DFT results

formula & symmetry & system & theory & remark & result & measured \\
\hline
indium monosulfide & R3m, No. 160 & neutral In vacancy defect (VIn) (site 1 of 2), 28-atom supercell & PBE+D3(BJ) & doubtful & net spin moment of the cell 0.240 μB; largest spin moment on one atom 0.022 μB & - \\
hafnium monosilicide & - & (100) thin film, ca. 10 Å thick, outermost hafnium exchanged for platinum & PBEsol & - & calculated band gap 0.0 eV & - \\
Ga4SbAs3 & P-43m, No. 215 & - & PBEsol & - & volume 24 Å³ per atom & - \\
PZT 50/50 & Pmm2, No. 25 & O-site F (FO) (next to 2 Ti), sublattice concentration 1/24 & PBEsol & - & lattice constant a 4.045 Å; lattice constant b 7.949 Å; lattice constant c 4.237 Å; mean distance from the doped site to its 2 nearest neighbours 2.208 Å; change in volume per atom 0.269 % & - \\
stishovite (silica) & - & (100) surface plane, 8.5 Å thick layer & PBE0@PBE & - & calculated band gap 7.3 eV & bulk SiO2 (P42/mnm): optical gap = 8.75 eV (single crystal, 290 K, optical absorption threshold) \\
(10-10) AlScN2 surface & R-3m, No. 166 & 4.4 Å thick layer & PBE & - & surface energy 2.5 J/m² & - \\
BAlNP & R3m & - & HSE06@PBE & - & calculated band gap 1.5 eV & - \\
CrF3 & R-3c & - & PBE0 & - & calculated widest gap near the Fermi level 5.353 eV; calculated gap between filled and empty levels 5.353 eV; largest spin moment on one atom 2.884 μB & ordered moment = 3 μB (for Cr, 4.2 K) \\
(001) fcc palladium surface & - & 11.6 Å thick layer & PBE & - & calculated band gap 0.0 eV & bulk Pd (Fm-3m): band gap = 0 eV (a metal, no gap) \\
Al3P2As & P3m1, No. 156 & neutral P vacancy defect (VP) (site 1 of 2), 24-atom cell, μ_i = μ_i(pure element) & r²SCAN & - & formation energy 4.5 eV & - \\
(110) rock-salt lithium chloride surface & - & 9.1 Å thick layer & RPBE & doubtful: it includes the strain energy of another functional's geometry & surface energy 0.3 J/m² & - \\
(110) AgSe surface & F-43m, No. 216 & 6.3 Å thick layer & PW91 & - & work function 5.8 eV & - \\
(11-20) alumina surface & R3m, No. 160 & 6.0 Å thick layer & PBEsol & - & surface energy 1.2 J/m² & Al2O3 (phase not stated): mean surface energy = 0.905 J/m² (polycrystal) \\
Sc2NbVAl4Sb4 & C222 & - & PBEsol & - & volume 19 Å³ per atom & - \\
ZrSiSe & P4/nmm & - & PBEsol & - & formation energy -1.2 eV per atom & - \\
(111) bcc iron surface & Im-3m, No. 229 & 12.2 Å thick layer & PBE & - & mean distance to the nearest neighbour 2.420 Å; distance between the film's outermost nuclei 11.33 Å; shortest distance between two atoms 2.375 Å & - \\